DFT results

crystal; space group; case; method; remark; computed band gap [eV]; expt.
CdSb; No. 123; -; optB88-vdW; -; 0.00; CdSb (Pbca): band gap = 0.45 eV (298 K)
Ga2InN3; R3; -0.8% uniaxial strain along [0001]; r2SCAN meta-GGA; -; 1.24; -
Ga3AsSb2; No. 156; -; MS2; -; 0.00; -
MnGa2Se4; No. 121; -2.4% biaxial strain parallel to (001), zero out-of-plane strain; DFT (PBE); -; 0.64; unstrained MnGa2Se4 (defective chalcopyrite, I-4): band gap = 2.67 eV (single crystal, 0 K, temperature-dependent optical absorption)
TlBiBr4; No. 65; -; DFT (PBE); -; 1.17; -
TiNbB4; P6/mmm; -; LAK; -; 0.00; -
CsBa2PI2; No. 187; [0001]–[11-20] shear strain: +2.25%; PBE+D3; -; 1.13; -
hexagonal GeSb4Te7; -; under uniaxial strain of +1% in the [0001] direction; HSE06@PBE; doubtful: the step to a band edge, which was taken from another method's bands, may not hold here; 0.33; GeSb4Te7 (amorphous): optical gap = 0.5 eV (film, optical transmission)
NiGe; P213; -; r2SCAN meta-GGA; -; 0.00; -
ordered ZnGa0.5Al1.5O4; No. 8; under biaxial strain of +1.5% in the (001) plane; HSE06@PBE; -; 3.89; -
ordered YIn0.5Ga0.5O3; No. 187; -; PBE0@PBE; -; 4.64; -
CoPd2Ni3; No. 5; under uniaxial strain of -2% in the [001] direction; DFT (PBEsol); -; 0.00; -
GeBi4Te7; No. 164; -; PBE0@PBE; -; 1.13; band gap = 0.17 eV (layered, alternating Bi2Te3 quintuple and GeBi2Te4 septuple layers, PbBi4Te7 type, single crystal, 23 K, ARPES)
ordered Hf0.75Ti0.25S2; No. 121; -; WC; -; 0.63; -
ZrTaWC3; No. 164; P-3m1 ordering, 33% unlike pairs; DFT (PBEsol); -; 0.00; -
4H-ZnS; P63mc; -; r2SCAN meta-GGA; -; 2.76; band gap = 3.85 eV (4H)